Relaxed structures from a DFT study of Re on Zn's site in ZnS (F-43m)

They can include metastable forms and reference structures, such as a clean host or a free molecule. Learned potentials proposed many of the starting structures, and made any amorphous part.

A periodic cell (ReS27Zn26, net moment 1 μB), relaxed in DD-RSH-CAM:
54
Lattice="-8.0852 0 8.0852 0 8.0852 8.0852 -8.0852 8.0852 0" pbc="T T T"
Zn -5.388 2.692 2.695
Zn -8.081 5.419 2.675
Zn -2.68 5.359 2.684
Zn -5.343 8.034 2.743
Zn -10.768 8.084 2.688
Zn -8.058 10.771 2.711
S -4.039 4.031 4.046
S -9.425 9.428 4.045
S -6.735 6.717 4.065
Zn -2.748 8.034 5.336
Zn -10.78 5.402 5.391
Zn -5.399 5.359 5.407
Zn -13.484 8.085 5.402
Zn -8.082 8.087 5.395
Zn -10.777 10.778 5.394
Zn -5.396 10.787 5.396
S -6.745 4 6.75
S -9.426 6.731 6.745
S -4.054 6.717 6.742
S -12.126 9.428 6.746
S -6.739 9.434 6.744
S -9.432 12.13 6.738
Re -8.101 0.132 8.07
Zn -13.498 5.421 8.089
Zn -8.085 5.377 8.085
Zn -10.777 8.087 8.088
Zn -5.391 8.086 8.083
Zn -13.462 10.769 8.114
Zn -8.084 10.794 8.086
Zn -2.719 10.782 8.062
Zn -10.752 13.506 8.093
S -9.421 3.999 9.424
S -12.107 6.718 9.435
S -6.742 6.731 9.427
S -9.428 9.433 9.43
S -4.04 9.427 9.428
S -12.114 12.145 9.43
S -6.733 12.127 9.438
S -9.365 14.897 9.38
S -14.768 9.365 9.492
Zn -5.391 5.4 10.778
Zn -8.087 8.086 10.777
Zn -10.775 10.787 10.774
S -9.429 6.717 12.113
S -6.742 9.427 12.127
S -12.13 9.454 12.125
S -14.822 12.145 12.142
S -9.435 12.151 12.11
S -12.128 14.834 12.128
Zn -8.105 10.783 13.448
Zn -8.08 5.42 13.501
S -9.509 9.401 14.742
S -12.146 12.151 14.822
S -14.879 14.897 14.888

A periodic cell (ReS27Zn26, charge -2, net moment 3 μB), relaxed in DD-RSH-CAM:
54
Lattice="-8.0852 0 8.0852 0 8.0852 8.0852 -8.0852 8.0852 0" pbc="T T T"
S -4.035 4.067 4.016
S -6.76 6.741 4.007
S -9.434 9.447 4.024
Zn -2.806 8.062 5.329
Zn -2.694 2.715 5.373
Zn -5.414 5.413 5.353
Zn -8.086 8.093 5.368
Zn -7.481 2.025 6.076
S -4.072 6.709 6.733
S -9.443 6.755 6.728
S -6.74 9.446 6.724
S -12.118 9.455 6.714
S -9.433 12.147 6.72
S -6.676 4.126 6.764
Re -8.087 0.312 7.816
Zn -8.093 5.398 8.061
Zn -10.79 8.116 8.072
Zn -5.391 8.091 8.075
Zn -13.464 10.81 8.124
Zn -8.086 10.807 8.081
Zn -2.791 10.812 8.083
Zn -10.724 13.545 8.114
S -9.45 4.044 9.403
S -6.752 6.744 9.43
S -12.141 6.75 9.412
S -4.074 9.434 9.448
S -9.437 9.451 9.428
S -12.061 12.154 9.449
S -6.761 12.161 9.431
S -9.347 14.905 9.354
S -14.791 9.47 9.455
Zn -8.081 2.696 10.74
Zn -10.773 5.414 10.742
Zn -10.728 16.146 10.714
Zn -5.359 5.41 10.764
Zn -13.512 8.11 10.756
Zn -8.086 8.119 10.787
Zn -5.41 10.816 10.76
Zn -8.213 13.473 10.788
Zn -10.697 10.866 10.863
S -9.448 6.75 12.111
S -6.663 9.405 12.063
S -12.169 9.472 12.066
S -14.834 12.155 12.097
S -12.057 14.802 12.106
S -9.286 12.039 12.23
Zn -13.477 10.814 13.448
Zn -10.696 13.402 13.41
Zn -8.076 5.431 13.473
Zn -13.451 16.127 13.452
S -9.764 9.51 14.706
S -12.169 12.19 14.796
S -14.815 14.827 14.785
Zn -13.531 13.512 16.14

A periodic cell (ReS27Zn26, charge -3, net moment 2 μB), relaxed in DD-RSH-CAM:
54
Lattice="-8.0852 0 8.0852 0 8.0852 8.0852 -8.0852 8.0852 0" pbc="T T T"
Zn -2.795 2.778 0.037
Zn -5.42 2.773 2.7
Zn -0.042 2.78 2.796
Zn -5.389 8.102 2.765
S -4.032 4.104 4.036
S -6.755 6.714 4.037
S -9.472 9.466 4.08
Zn -2.691 2.777 5.42
Zn -5.422 5.412 5.425
Zn -8.086 8.091 5.359
Zn -2.755 8.111 5.398
Zn -7.682 2.016 5.958
S -12.046 9.387 6.643
S -6.718 4.103 6.727
S -9.43 6.73 6.717
S -6.736 9.457 6.716
S -9.408 12.198 6.742
S -4.05 6.723 6.757
Zn -5.924 2.006 7.704
Re -7.903 0.318 7.924
Zn -8.063 5.372 8.044
Zn -13.514 5.487 8.036
Zn -10.762 8.105 8.06
Zn -5.379 8.106 8.077
Zn -8.075 10.828 8.076
Zn -10.75 13.53 8.205
S -12.158 12.049 9.284
S -9.284 14.973 9.293
S -6.741 6.74 9.415
S -12.133 6.787 9.439
S -9.423 9.456 9.412
S -6.739 12.198 9.415
S -9.451 4.081 9.452
S -4.089 9.467 9.473
S -14.845 9.487 9.748
Zn -2.599 8.085 10.676
Zn -13.406 13.399 10.658
Zn -10.764 5.465 10.779
Zn -8.072 8.121 10.762
Zn -10.775 10.933 10.752
Zn -8.217 13.514 10.756
S -12.023 14.758 11.999
S -9.427 6.796 12.145
S -6.652 9.391 12.057
S -12.1 9.496 12.111
S -9.304 12.026 12.154
S -14.811 12.229 12.154
Zn -13.458 10.828 13.446
Zn -10.677 13.399 13.368
Zn -13.36 16.076 13.357
Zn -16.113 13.594 13.539
S -12.146 12.216 14.794
S -14.761 14.927 14.787
S -9.732 9.469 14.874

A periodic cell (ReS27Zn26, charge +5), relaxed in DD-RSH-CAM with forces of up to 0.26 eV/Å left:
54
Lattice="-8.0852 0 8.0852 0 8.0852 8.0852 -8.0852 8.0852 0" pbc="T T T"
Zn -2.889 2.889 0.182
Zn -5.254 5.257 0.155
Zn -5.385 2.695 2.699
Zn -2.7 5.381 2.702
Zn -2.845 0.161 2.848
Zn -7.929 5.256 2.832
Zn -0.176 2.878 2.879
Zn -5.223 7.921 2.863
S -4.039 4.027 4.046
S -6.75 6.752 4.07
S -9.401 9.401 4.069
Zn -5.237 0.161 5.239
Zn -7.904 2.889 5.196
Zn -2.884 7.911 5.201
Zn -0.157 5.253 5.251
Zn -2.695 2.694 5.391
Zn -10.748 5.433 5.422
Zn -5.383 5.38 5.386
Zn -5.432 10.756 5.429
Zn -8.075 8.079 5.458
S -9.428 6.739 6.742
S -6.74 9.428 6.742
S -6.763 4.059 6.764
S -4.066 6.755 6.755
S -12.102 9.4 6.769
S -9.408 12.097 6.762
Zn -5.208 2.876 7.911
Zn -2.834 5.253 7.929
Zn -8.084 5.461 8.085
Zn -10.713 8.079 8.095
Zn -5.457 8.081 8.079
Zn -8.082 10.717 8.088
Re -8.078 16.133 8.092
S -14.947 9.312 9.304
S -9.344 14.92 9.341
S -9.406 4.06 9.407
S -6.74 6.739 9.431
S -12.101 6.752 9.42
S -9.428 9.428 9.43
S -4.064 9.401 9.404
S -6.755 12.097 9.415
S -12.118 12.139 9.476
Zn -5.422 5.43 10.749
Zn -8.091 8.081 10.713
Zn -10.741 10.755 10.738
S -9.416 6.755 12.104
S -6.765 9.402 12.105
S -12.133 9.497 12.123
S -14.78 12.14 12.138
S -9.479 12.142 12.115
S -12.127 14.786 12.128
S -12.14 12.142 14.776
S -14.91 14.919 14.914
S -9.296 9.3 14.966

A periodic cell (ReS27Zn26, charge -1), relaxed in DD-RSH-CAM:
54
Lattice="-8.0852 0 8.0852 0 8.0852 8.0852 -8.0852 8.0852 0" pbc="T T T"
Zn -2.742 2.72 0.041
Zn -5.441 8.084 2.647
Zn -2.681 5.353 2.694
S -9.427 9.411 4.044
S -4.035 4.011 4.051
S -6.72 6.703 4.057
Zn -8.038 2.72 5.343
Zn -2.756 7.965 5.329
Zn -5.391 5.353 5.407
Zn -8.075 8.068 5.38
Zn -10.77 10.757 5.402
S -9.429 6.722 6.743
S -12.128 9.412 6.745
S -6.733 9.415 6.742
S -9.427 12.113 6.745
S -6.724 4.01 6.761
S -4.05 6.682 6.763
Zn -8.087 5.368 8.084
Zn -10.792 8.068 8.096
Zn -5.382 8.072 8.085
Zn -13.511 10.704 8.143
Zn -8.078 10.782 8.093
Zn -10.714 13.503 8.139
Zn -5.458 13.532 8.081
S -14.915 9.296 9.345
S -9.301 14.92 9.317
S -9.412 4.01 9.445
S -6.738 6.718 9.433
S -9.43 9.416 9.437
S -4.032 9.393 9.45
S -12.124 12.111 9.428
S -12.116 6.704 9.451
S -6.72 12.098 9.452
Zn -16.116 10.706 10.748
Zn -8.091 13.529 10.717
Zn -10.709 16.104 10.739
Zn -8.086 8.072 10.787
Zn -5.38 10.741 10.789
Zn -10.781 10.774 10.798
Zn -13.466 13.461 10.789
S -9.409 6.683 12.118
S -12.163 9.409 12.093
S -6.72 9.392 12.136
S -14.826 12.112 12.133
S -9.421 12.162 12.09
S -12.128 14.83 12.13
Zn -13.458 10.773 13.475
Zn -16.12 13.502 13.541
Zn -10.785 13.463 13.472
Zn -13.52 16.105 13.549
S -9.692 9.609 14.557
S -12.169 12.164 14.838
S -14.945 14.922 14.955
Re -8.365 8.371 15.895

A periodic cell (ReS27Zn26, charge -3), relaxed in DD-RSH-CAM:
54
Lattice="-8.0852 0 8.0852 0 8.0852 8.0852 -8.0852 8.0852 0" pbc="T T T"
Zn -2.746 2.752 0.078
Zn -5.404 2.779 2.68
Zn -8.016 10.768 2.76
S -4.016 4.084 4.042
S -6.75 6.731 4.022
S -9.456 9.455 4.075
Zn -2.688 2.748 5.43
Zn -5.412 5.428 5.384
Zn -2.78 7.998 5.386
Zn -8.07 8.092 5.373
Zn -7.736 2.165 5.825
S -6.716 4.169 6.72
S -9.427 6.753 6.744
S -12.094 9.411 6.684
S -6.721 9.449 6.742
S -4.064 6.699 6.777
S -9.418 12.186 6.759
Zn -6.031 2.056 7.645
Re -8.09 0.449 7.772
Zn -13.492 5.507 8.048
Zn -8.059 5.4 8.074
Zn -10.778 8.124 8.079
Zn -5.368 8.102 8.099
Zn -8.067 10.831 8.09
Zn -10.782 13.502 8.237
S -9.325 15.021 9.209
S -12.188 12.033 9.335
S -6.726 6.743 9.446
S -9.416 9.458 9.425
S -6.733 12.208 9.417
S -9.384 4.039 9.472
S -12.071 6.745 9.46
S -4.059 9.454 9.483
S -14.878 9.292 9.625
Zn -13.403 13.402 10.707
Zn -8.221 13.591 10.69
Zn -10.688 16.131 10.703
Zn -10.709 5.411 10.795
Zn -13.424 8.093 10.828
Zn -8.074 8.117 10.773
Zn -10.769 10.923 10.77
S -6.633 9.395 12.031
S -12.094 9.473 12.109
S -9.299 12.093 12.111
S -12.045 14.764 12.064
S -9.389 6.751 12.154
S -14.789 12.177 12.183
Zn -10.663 13.407 13.404
Zn -13.416 16.083 13.418
Zn -13.403 10.802 13.492
Zn -16.079 13.583 13.592
S -9.82 9.575 14.658
S -12.115 12.214 14.836
S -14.821 14.99 14.909

A periodic cell (ReS27Zn26, charge -3, net moment 2 μB), relaxed in DD-RSH-CAM:
54
Lattice="-8.0852 0 8.0852 0 8.0852 8.0852 -8.0852 8.0852 0" pbc="T T T"
Zn -2.784 2.764 0.039
Zn -10.681 8.079 2.605
Zn -5.422 2.774 2.69
Zn -5.384 8.105 2.752
Zn -8.112 10.848 2.794
S -4.038 4.101 4.032
S -6.756 6.731 4.045
S -9.471 9.468 4.088
Zn -2.701 2.772 5.419
Zn -5.427 5.416 5.414
Zn -8.081 8.102 5.379
Zn -2.776 8.089 5.371
Zn -7.714 2.044 5.921
S -6.718 4.116 6.73
S -9.42 6.738 6.74
S -12.05 9.391 6.652
S -6.722 9.46 6.731
S -9.417 12.194 6.743
S -4.053 6.721 6.753
Zn -5.955 2.017 7.669
Re -7.93 0.332 7.896
Zn -8.048 5.377 8.064
Zn -10.764 8.115 8.072
Zn -5.367 8.1 8.087
Zn -8.079 10.826 8.079
Zn -10.759 13.527 8.208
S -12.15 12.049 9.314
S -9.291 14.981 9.28
S -9.441 4.07 9.447
S -6.722 6.738 9.432
S -12.133 6.781 9.43
S -9.419 9.457 9.423
S -6.744 12.198 9.412
S -4.078 9.464 9.479
S -14.85 9.469 9.724
Zn -13.384 13.407 10.681
Zn -8.21 13.535 10.748
Zn -10.769 5.449 10.764
Zn -8.067 8.112 10.764
Zn -10.76 10.935 10.77
S -6.649 9.389 12.047
S -12.01 14.757 12.025
S -9.432 6.781 12.131
S -12.11 9.499 12.104
S -9.293 12.048 12.156
S -14.796 12.213 12.152
Zn -10.664 13.405 13.396
Zn -13.373 16.086 13.372
Zn -13.445 10.829 13.462
Zn -16.122 13.569 13.525
S -9.753 9.466 14.831
S -12.137 12.217 14.807
S -14.78 14.921 14.778
Zn -13.522 13.573 16.112

A periodic cell (ReS27Zn26, charge -2, net moment 1 μB), relaxed in DD-RSH-CAM:
54
Lattice="-8.0852 0 8.0852 0 8.0852 8.0852 -8.0852 8.0852 0" pbc="T T T"
S -4.029 4.059 4.016
S -6.751 6.748 3.997
S -9.426 9.442 4.019
Zn -5.42 5.403 5.341
Zn -2.843 8.019 5.312
Zn -2.68 2.716 5.372
Zn -8.082 8.086 5.366
Zn -7.459 2.027 6.098
S -9.432 6.747 6.733
S -4.089 6.695 6.74
S -6.74 9.445 6.724
S -12.105 9.455 6.718
S -9.423 12.152 6.722
S -6.65 4.12 6.783
Zn -8.085 5.385 8.068
Zn -10.777 8.114 8.079
Zn -5.401 8.086 8.08
Zn -13.432 10.801 8.147
Zn -8.082 10.81 8.086
Zn -2.792 10.802 8.076
Zn -10.729 13.538 8.112
S -9.351 14.914 9.338
S -9.433 4.014 9.405
S -12.118 6.741 9.417
S -6.757 6.742 9.442
S -14.82 9.406 9.351
S -4.074 9.428 9.448
S -9.426 9.451 9.438
S -6.753 12.173 9.423
S -12.053 12.157 9.47
Zn -10.753 5.392 10.742
Zn -13.519 8.117 10.713
Zn -16.114 10.742 10.726
Zn -10.736 16.138 10.723
Zn -5.366 5.408 10.773
Zn -8.084 8.121 10.81
Zn -5.412 10.818 10.758
Zn -8.209 13.486 10.777
Zn -10.684 10.863 10.877
S -12.18 9.467 12.046
S -9.444 6.736 12.116
S -6.65 9.406 12.079
S -14.84 12.155 12.112
S -12.061 14.798 12.118
S -9.274 12.054 12.227
Zn -10.691 13.397 13.418
Zn -13.466 10.807 13.45
Zn -16.128 13.553 13.516
Zn -13.44 16.12 13.47
S -9.795 9.541 14.604
S -12.181 12.2 14.806
S -14.878 14.959 14.859
Re -8.23 8.427 15.882
Zn -13.551 13.566 16.125

A periodic cell (ReS27Zn26, charge -2, net moment 3 μB), relaxed in DD-RSH-CAM with forces of up to 0.11 eV/Å left:
54
Lattice="-8.0852 0 8.0852 0 8.0852 8.0852 -8.0852 8.0852 0" pbc="T T T"
S -4.034 4.065 4.016
S -6.758 6.74 4.008
S -9.43 9.44 4.023
Zn -2.826 8.039 5.313
Zn -2.687 2.714 5.373
Zn -5.409 5.413 5.351
Zn -8.082 8.089 5.371
Zn -7.511 2.06 6.063
S -9.438 6.748 6.73
S -4.069 6.701 6.74
S -6.733 9.443 6.726
S -12.109 9.456 6.718
S -9.432 12.146 6.728
S -6.657 4.127 6.773
Re -8.164 0.368 7.801
Zn -8.082 5.399 8.064
Zn -10.783 8.114 8.075
Zn -5.387 8.087 8.078
Zn -13.451 10.807 8.133
Zn -8.082 10.804 8.084
Zn -2.791 10.801 8.085
Zn -10.717 13.546 8.125
S -9.447 4.039 9.393
S -12.133 6.743 9.411
S -6.744 6.743 9.438
S -14.799 9.449 9.426
S -9.433 9.451 9.434
S -6.756 12.162 9.431
S -9.338 14.912 9.355
S -4.07 9.428 9.453
S -12.052 12.148 9.455
Zn -8.074 2.683 10.728
Zn -10.765 5.406 10.74
Zn -13.518 8.102 10.739
Zn -10.727 16.137 10.718
Zn -8.078 8.122 10.794
Zn -5.409 10.812 10.76
Zn -13.437 13.49 10.77
Zn -8.211 13.476 10.785
Zn -10.691 10.861 10.873
S -9.445 6.748 12.108
S -6.656 9.405 12.076
S -12.178 9.466 12.052
S -14.834 12.151 12.096
S -12.06 14.802 12.119
S -9.276 12.042 12.233
Zn -13.469 10.812 13.448
Zn -10.697 13.397 13.415
Zn -8.069 5.435 13.483
Zn -13.45 16.124 13.465
S -9.799 9.531 14.648
S -12.175 12.195 14.804
S -14.847 14.865 14.806
Zn -13.544 13.53 16.131

A periodic cell (ReS27Zn26, net moment 3 μB), relaxed in DD-RSH-CAM:
54
Lattice="-8.0852 0 8.0852 0 8.0852 8.0852 -8.0852 8.0852 0" pbc="T T T"
Zn -0.019 2.747 2.728
Zn -8.045 5.368 2.698
Zn -2.712 5.396 2.692
Zn -5.386 8.089 2.715
S -4.042 4.029 4.043
S -9.428 9.42 4.031
S -6.73 6.73 4.051
Zn -8.07 2.744 5.36
Zn -10.782 5.405 5.391
Zn -5.373 5.395 5.393
Zn -0.041 5.366 5.384
Zn -8.082 8.088 5.386
Zn -10.806 10.74 5.381
S -6.735 4.056 6.74
S -9.434 6.746 6.74
S -4.021 6.735 6.739
S -12.163 9.413 6.748
S -6.729 9.422 6.736
S -9.445 12.075 6.723
Re -8.076 0.082 8.092
Zn -10.787 2.73 8.077
Zn -5.382 2.731 8.092
Zn -8.086 5.407 8.085
Zn -10.795 8.086 8.088
Zn -5.375 8.086 8.081
Zn -8.085 10.763 8.085
Zn -10.753 13.461 8.065
Zn -5.417 13.462 8.104
S -9.436 4.057 9.432
S -12.148 6.736 9.433
S -6.735 6.746 9.43
S -9.439 9.422 9.435
S -4.007 9.416 9.423
S -12.111 12.148 9.437
S -6.724 12.076 9.447
S -9.356 14.787 9.392
S -14.789 9.495 9.506
Zn -5.388 5.405 10.778
Zn -8.089 8.087 10.784
Zn -5.366 10.74 10.789
Zn -10.78 10.783 10.779
Zn -10.738 16.133 10.752
S -9.44 6.731 12.122
S -12.125 9.442 12.13
S -6.742 9.42 12.141
S -14.811 12.148 12.143
S -9.442 12.149 12.113
S -12.126 14.836 12.128
Zn -10.779 8.091 13.462
Zn -13.473 10.783 13.477
Zn -13.518 16.131 13.501
S -9.459 9.491 14.762
S -12.143 12.149 14.819
S -14.899 14.783 14.861

A periodic cell (ReS27Zn26, net moment 5 μB), relaxed in DD-RSH-CAM:
54
Lattice="-8.0852 0 8.0852 0 8.0852 8.0852 -8.0852 8.0852 0" pbc="T T T"
Zn -2.712 2.717 0.006
Zn -5.381 5.378 0.012
Zn -2.702 0.005 2.704
Zn -0.01 2.719 2.716
Zn -8.069 5.377 2.708
Zn -2.698 5.389 2.695
Zn -5.37 8.079 2.717
S -4.042 4.034 4.043
S -6.734 6.735 4.048
S -9.431 9.428 4.044
Zn -5.383 0.005 5.38
Zn -8.075 2.718 5.371
Zn -10.78 5.397 5.39
Zn -5.387 5.389 5.391
Zn -0.016 5.377 5.378
Zn -8.084 8.088 5.392
Zn -2.713 8.079 5.371
Zn -10.783 10.774 5.39
S -6.738 4.043 6.74
S -9.433 6.738 6.739
S -4.042 6.734 6.737
S -12.13 9.428 6.739
S -6.733 9.429 6.737
S -9.433 12.115 6.738
Re -8.081 0.031 8.088
Zn -5.372 2.718 8.078
Zn -8.085 5.398 8.085
Zn -2.703 5.379 8.074
Zn -10.783 8.088 8.086
Zn -5.388 8.088 8.084
Zn -8.085 10.774 8.085
S -9.431 4.043 9.432
S -12.127 6.734 9.435
S -6.736 6.738 9.432
S -9.436 9.429 9.435
S -4.039 9.428 9.432
S -12.124 12.133 9.439
S -6.736 12.116 9.433
S -14.758 9.493 9.5
S -9.472 14.768 9.478
Zn -5.39 5.398 10.78
Zn -8.087 8.087 10.778
Zn -10.779 10.787 10.78
Zn -5.388 10.774 10.78
S -9.435 6.735 12.124
S -12.126 9.443 12.129
S -6.739 9.428 12.127
S -14.816 12.133 12.131
S -9.438 12.132 12.127
S -12.127 14.821 12.128
Zn -13.476 10.787 13.476
S -9.492 9.491 14.76
S -12.129 12.132 14.818
S -14.781 14.767 14.779

A periodic cell (ReS27Zn26, charge +2, net moment 3 μB), relaxed in DD-RSH-CAM with forces of up to 0.23 eV/Å left:
54
Lattice="-8.0852 0 8.0852 0 8.0852 8.0852 -8.0852 8.0852 0" pbc="T T T"
Zn -2.759 2.738 0.035
Zn -5.346 5.372 0.061
Zn -5.394 2.71 2.69
Zn -2.683 5.347 2.686
Zn -8.025 5.372 2.741
Zn -2.751 0.089 2.751
Zn -0.037 2.736 2.759
Zn -5.29 7.987 2.796
S -4.04 4.026 4.045
S -6.733 6.726 4.079
S -9.417 9.426 4.065
Zn -5.335 0.09 5.334
Zn -8.05 2.739 5.324
Zn -0.06 5.371 5.345
Zn -2.793 7.992 5.291
Zn -2.689 2.709 5.397
Zn -5.399 5.347 5.402
Zn -10.765 5.414 5.405
Zn -8.078 8.085 5.423
Zn -5.406 10.774 5.407
S -9.425 6.732 6.746
S -4.074 6.728 6.735
S -6.741 9.437 6.744
S -9.421 12.136 6.749
S -6.758 4.005 6.758
S -12.106 9.425 6.753
Zn -5.329 2.735 8.048
Zn -2.739 5.372 8.024
Re -8.085 0.091 8.085
Zn -8.085 5.4 8.085
Zn -10.749 8.084 8.092
Zn -5.421 8.086 8.079
Zn -8.084 10.774 8.086
S -9.411 4.004 9.413
S -12.092 6.726 9.438
S -6.744 6.732 9.426
S -9.428 9.437 9.429
S -4.062 9.428 9.419
S -12.118 12.141 9.447
S -6.746 12.135 9.425
S -9.38 14.899 9.385
S -14.766 9.334 9.491
Zn -8.091 8.085 10.748
Zn -5.406 5.414 10.764
Zn -10.764 10.774 10.763
S -9.435 6.728 12.095
S -6.751 9.427 12.107
S -12.128 9.466 12.127
S -14.806 12.141 12.138
S -9.449 12.143 12.117
S -12.127 14.821 12.128
S -9.489 9.346 14.764
S -12.138 12.143 14.807
S -14.87 14.899 14.876

A periodic cell (ReS27Zn26, charge +2, net moment 1 μB), relaxed in DD-RSH-CAM with forces of up to 0.11 eV/Å left:
54
Lattice="-8.0852 0 8.0852 0 8.0852 8.0852 -8.0852 8.0852 0" pbc="T T T"
Zn -2.734 2.742 0.065
Zn -5.334 5.34 0.067
Zn -5.389 2.704 2.702
Zn -8.03 5.348 2.747
Zn -2.694 5.388 2.702
Zn -5.343 8.029 2.747
Zn -2.744 0.072 2.751
Zn -0.058 2.752 2.753
S -4.042 4.044 4.043
S -6.746 6.745 4.051
S -9.417 9.427 4.055
Zn -5.343 0.071 5.335
Zn -8.028 2.752 5.333
Zn -0.055 5.348 5.338
Zn -2.74 8.029 5.34
Zn -2.695 2.703 5.383
Zn -10.769 5.411 5.408
Zn -5.391 5.387 5.383
Zn -8.082 8.089 5.419
Zn -5.397 10.767 5.41
S -6.753 4.05 6.741
S -9.432 6.741 6.741
S -4.057 6.745 6.735
S -12.116 9.428 6.74
S -6.737 9.433 6.743
S -9.422 12.117 6.737
Zn -5.351 2.743 8.021
Zn -2.749 5.342 8.017
Zn -8.085 5.419 8.085
Zn -10.761 8.09 8.085
Zn -5.41 8.091 8.085
Zn -8.085 10.764 8.085
Re -8.08 16.135 8.089
S -9.416 4.051 9.43
S -12.112 6.744 9.437
S -6.737 6.741 9.431
S -14.864 9.382 9.366
S -9.432 9.433 9.428
S -4.053 9.429 9.431
S -12.13 12.125 9.439
S -6.747 12.118 9.434
S -9.424 14.863 9.375
Zn -5.401 5.41 10.762
Zn -8.088 8.09 10.751
Zn -10.772 10.767 10.76
S -9.422 6.746 12.12
S -12.126 9.446 12.129
S -6.752 9.427 12.117
S -14.799 12.128 12.135
S -9.456 12.129 12.122
S -12.127 14.81 12.129
S -12.123 12.124 14.816
S -9.387 9.378 14.896
S -14.832 14.86 14.883

A periodic cell (ReS27Zn26, charge -1, net moment 4 μB), relaxed in HSE06:
54
Lattice="-8.0852 0 8.0852 0 8.0852 8.0852 -8.0852 8.0852 0" pbc="T T T"
Zn -8.084 10.779 2.696
S -4.042 4.033 4.044
S -6.733 6.727 4.044
S -9.433 9.425 4.043
Zn -5.391 5.39 5.398
Zn -8.082 8.087 5.382
Zn -10.782 10.769 5.393
S -6.735 4.035 6.742
S -9.433 6.736 6.739
S -4.033 6.727 6.739
S -12.135 9.425 6.736
S -6.732 9.428 6.737
S -9.433 12.117 6.735
Re -8.078 0.089 8.08
Zn -8.085 5.387 8.085
Zn -10.795 8.087 8.086
Zn -5.375 8.087 8.084
Zn -13.481 10.772 8.105
Zn -8.085 10.785 8.085
Zn -10.755 13.483 8.106
Zn -5.412 13.48 8.067
S -9.434 4.036 9.431
S -12.135 6.727 9.434
S -6.736 6.736 9.433
S -9.437 9.428 9.435
S -4.034 9.425 9.437
S -12.126 12.135 9.432
S -6.735 12.117 9.438
S -9.434 14.803 9.437
S -14.768 9.476 9.504
Zn -10.78 5.391 10.774
Zn -13.471 8.096 10.789
Zn -8.089 8.087 10.789
Zn -10.785 10.799 10.785
Zn -5.39 10.769 10.779
Zn -13.469 13.478 10.789
Zn -8.095 13.49 10.762
Zn -10.752 16.14 10.761
S -9.436 6.728 12.129
S -12.126 9.446 12.128
S -6.736 9.424 12.131
S -14.827 12.135 12.131
S -9.427 12.135 12.125
S -12.127 14.832 12.127
Zn -10.784 8.097 13.469
Zn -13.47 10.799 13.469
Zn -8.087 10.778 13.476
Zn -16.162 13.487 13.492
Zn -10.787 13.478 13.465
Zn -13.502 16.14 13.495
S -9.488 9.478 14.756
S -12.127 12.134 14.823
S -14.815 14.794 14.816
Zn -10.777 10.774 16.153

A periodic cell (ReS27Zn26, charge -1, net moment 2 μB), relaxed in DD-RSH-CAM:
54
Lattice="-8.0852 0 8.0852 0 8.0852 8.0852 -8.0852 8.0852 0" pbc="T T T"
S -4.041 4.029 4.044
S -6.733 6.727 4.038
S -9.43 9.42 4.024
Zn -5.385 5.397 5.393
Zn -8.082 8.088 5.374
Zn -10.792 10.746 5.384
Zn -8.08 13.48 5.419
S -6.734 4.045 6.738
S -9.433 6.742 6.739
S -4.026 6.729 6.738
S -12.155 9.418 6.742
S -6.732 9.423 6.736
S -9.444 12.093 6.727
Re -8.083 0.097 8.086
Zn -8.085 5.392 8.085
Zn -10.8 8.088 8.088
Zn -5.369 8.087 8.081
Zn -13.481 10.792 8.111
Zn -8.086 10.781 8.084
Zn -10.741 13.486 8.098
Zn -5.428 13.484 8.074
S -9.435 4.046 9.435
S -12.141 6.729 9.434
S -6.736 6.744 9.432
S -9.436 9.423 9.436
S -4.014 9.418 9.431
S -12.116 12.144 9.435
S -6.725 12.092 9.444
S -9.35 14.816 9.367
S -14.792 9.468 9.476
Zn -10.725 16.11 10.731
Zn -10.784 5.397 10.779
Zn -13.484 8.101 10.776
Zn -8.089 8.088 10.797
Zn -5.378 10.747 10.787
Zn -16.152 10.796 10.781
Zn -10.786 10.79 10.785
Zn -13.469 13.484 10.785
Zn -8.089 13.48 10.752
S -9.436 6.727 12.136
S -12.127 9.443 12.128
S -6.738 9.419 12.148
S -14.817 12.143 12.138
S -9.439 12.143 12.118
S -12.127 14.844 12.128
Zn -10.77 8.104 13.48
Zn -13.47 10.79 13.469
Zn -8.103 10.797 13.473
Zn -10.787 13.483 13.469
Zn -13.529 16.109 13.525
S -9.462 9.471 14.783
S -12.138 12.143 14.82
S -14.901 14.814 14.891
Zn -10.776 10.794 16.146

A periodic cell (ReS27Zn26, charge -1, net moment 4 μB), relaxed in DD-RSH-CAM with forces of up to 0.10 eV/Å left:
54
Lattice="-8.0852 0 8.0852 0 8.0852 8.0852 -8.0852 8.0852 0" pbc="T T T"
S -4.043 4.043 4.043
S -6.733 6.723 4.04
S -9.427 9.426 4.043
Zn -8.09 2.695 5.394
Zn -5.391 5.392 5.401
Zn -8.078 8.083 5.381
Zn -10.79 10.762 5.385
Zn -8.077 13.487 5.415
S -6.737 4.039 6.744
S -9.433 6.741 6.74
S -4.03 6.725 6.742
S -12.138 9.423 6.741
S -6.736 9.431 6.738
S -9.439 12.105 6.725
Re -8.081 0.105 8.081
Zn -8.085 5.392 8.085
Zn -10.795 8.086 8.091
Zn -5.376 8.087 8.08
Zn -13.482 10.775 8.105
Zn -8.084 10.787 8.086
Zn -10.747 13.479 8.101
Zn -5.42 13.477 8.071
S -9.431 4.039 9.429
S -12.138 6.725 9.433
S -6.736 6.74 9.431
S -9.433 9.431 9.433
S -4.031 9.423 9.431
S -12.123 12.138 9.431
S -6.729 12.106 9.448
S -9.428 14.81 9.428
S -14.765 9.475 9.503
Zn -10.778 5.393 10.772
Zn -13.471 8.092 10.788
Zn -8.091 8.084 10.788
Zn -16.166 10.779 10.778
Zn -10.784 10.797 10.783
Zn -5.381 10.76 10.786
Zn -13.472 13.476 10.787
Zn -8.095 13.489 10.754
Zn -10.748 16.14 10.76
S -9.434 6.726 12.132
S -12.126 9.446 12.128
S -6.742 9.424 12.131
S -14.828 12.135 12.135
S -9.426 12.135 12.121
S -12.127 14.826 12.128
Zn -10.784 8.094 13.47
Zn -13.471 10.796 13.472
Zn -10.783 13.476 13.467
Zn -13.506 16.139 13.497
S -9.491 9.478 14.757
S -12.13 12.138 14.823
S -14.823 14.803 14.826
Zn -10.775 10.777 16.153
